Within PBEsol, PaS2 (Fm-3m) is found to have a magnetic moment per atom of 0.3 μB per atom.
Within r2SCAN, a (10-10)-oriented film of zirconium mononitride (~8 Å thick, outermost Zr replaced by V) is found to have a magnetic moment per atom of 0.4 μB per atom.
Within LDA, a free-standing 2D crystal of AlVSe4 (P2/m) (2-layer) is found to have a magnetic moment per atom of 0.0 μB per atom.
a Cu2Sb-type manganese aluminum germanide(100) slab (5.8 Å thick film) was studied in PBE, where its magnetic moment per atom equals 0.9 μB per atom.
The (001) surface of FeGa3 (P42/mnm) (16.2 Å film) was studied in SCAN (remark: doubtful: the cells may be in different spin or electronic states, so their differences needn't come from the stated change), where its magnetic moment per atom equals 0.2 μB per atom.
Within PBEsol, a (10-10) film of PtCrSb2 (about 7 Å thick, with Bi for the outermost Sb) is found to have a magnetic moment per atom of 0.8 μB per atom.
Within PBE, ZrV (Pm-3m) is found to have a magnetic moment per atom of 1.1 μB per atom.
Within PBEsol, a RhCo(11-20) slab (R-3m) (7.8 Å thick film) is found to have a magnetic moment per atom of 1.2 μB per atom.
CoNi (P-6m2) was studied in r2SCAN, where its magnetic moment per atom equals 1.3 μB per atom. As measured, CoNi (alloy, Fm-3m) has a saturation moment per atom of 1.235 μB (magnetic induction).
a Mn3Sn(0001) slab (P63/mmc) (8.6 Å thick film) was studied in LDA, where its magnetic moment per atom equals 1.6 μB per atom.
Within vdW-DF-cx, a free-standing 2D crystal of MnCrAl2O4Cl4 (Fmm2) (1 monolayer) is found to have a magnetic moment per atom of 0.6 μB per atom.
Within PBEsol, a (001)-oriented film of titanium (~12 Å thick, outermost Ti replaced by Fe) is found to have a magnetic moment per atom of 0.7 μB per atom.
Within vdW-DF, a CsCl-type TiCo(110) slab (10.5 Å thick film) is found to have a magnetic moment per atom of 0.1 μB per atom.
A free-standing 2D crystal of rhombohedral chromium(III) bromide (1 monolayer) was studied in TPSS, where its magnetic moment per atom equals 0.8 μB per atom.
Within PBEsol, a Fe3Ni2(0001) slab (R-3m) (12.3 Å thick film) is found to have a magnetic moment per atom of 1.9 μB per atom.
Within LDA, VSnSe4 (P2/m) is found to have a magnetic moment per atom of 0.1 μB per atom.